Formula; Space group; System; Theory; Remark; Theoretical largest energy gap near the Fermi level [eV]; Theoretical occupied-unoccupied gap [eV]; net spin magnetic moment per cell [μ_B]; Highest spin magnetic moment among all atomic sites [μ_B]; lab value
In4GaN5; R3m, No. 160; V_N (q = 0) (site 3 of 5), 30 atoms per supercell; HSE12; doubtful: the moment doesn't fit the electron count, so bands are partly filled on this k-mesh; 1.302; 0.000; 0.778; 0.032; Ga0.2In0.8N (alloy, P63mc): band gap 0.98 eV (film, 10 K, photoluminescence)